DFT results

HSE06 hybrid DFT predicts that RbUO3I (P21/m, no. 11) has a computed direct band gap of 2.64 eV, a computed band gap including spin-orbit coupling of 2.12 eV and a computed minimum direct band gap with spin-orbit coupling of 2.12 eV.

r2SCAN meta-GGA predicts that CuInAl (P4/nmm, no. 129) has an ε_2 at 0.5 eV excluding the intraband (Drude) term of 70, an ε_2 at 0.75 eV excluding the intraband (Drude) term of 33, an ε_2 at 1 eV excluding the intraband (Drude) term of 17, an ε_2 at 1.25 eV excluding the intraband (Drude) term of 12, an ε_2 at 1.5 eV excluding the intraband (Drude) term of 11 and an ε_2 at 2 eV excluding the intraband (Drude) term of 18.

r2SCAN meta-GGA gives VTe4O12 (P1) an electron effective mass m* along a direction tilted 3° from the reciprocal axis a* of 1.2 m0, an electron effective mass at 4° from the normal to the ac plane of 5.3 m0 and a m_e* (4° from [001]) of 9.4 m0.

r2SCAN meta-GGA predicts that Zr2NbGe6 (C222) has a resistivity × MFP, worst axis of 20.8 ×10⁻¹⁶ Ω m².

r²SCAN+rVV10 gives Sr2MgAu3Sb4 (P-4m2) an ε_2 at 0.5 eV excluding the intraband (Drude) term of 20, an ε_2 at 0.75 eV excluding the intraband (Drude) term of 9.2, an ε_2 at 1 eV excluding the intraband (Drude) term of 7.6, an ε_2 at 1.25 eV excluding the intraband (Drude) term of 7.1, an ε_2 at 1.5 eV excluding the intraband (Drude) term of 9.0 and an ε_2 at 2 eV excluding the intraband (Drude) term of 15.

r²SCAN+rVV10 shifted to the HSE06 gap gives HfSe2Cl12 (Fdd2, no. 43) a refractive index at 589 nm for light polarized along a of 2.16, a refractive index n along [010] at λ = 589 nm of 2.16 and a refractive index along the c axis at 589 nm of 2.20.

r2SCAN meta-GGA predicts that TlZnAlF6 (Imma, no. 74) has an E_hull of 8 meV/atom, an E_coh of 4.43 eV per atom, a crystallographic density D_x of 5.43 g/cc and a ΔH_f (incl. SOC) of -3.023 eV per atom.

r2SCAN meta-GGA predicts that La2MoN3 (Immm, no. 71) has a Mo quadrupolar coupling magnitude of 12.1 MHz and a highest-frequency Mo NQR line of 3.58 MHz.

r²SCAN+rVV10 predicts that RbTiPo2 (C2/c, no. 15) has a m_e* along c of 0.53 m0.

HSE06 hybrid DFT gives KHg(SO4)2 (P-3, no. 147) a computed bandgap E_g for a single spin orientation of 5.17 eV.

r2SCAN meta-GGA predicts that Sr2YS3 (P-3m1) has a heat of formation of -2.4 eV per atom.

HSE06 hybrid DFT gives Cu2GaAlTe4 (I-4) a computed electronic band gap of 1.6 eV. When Cu2GaAlTe4 (alloy, I-42d) is measured, the band gap is 1.65 eV (film, optical absorption).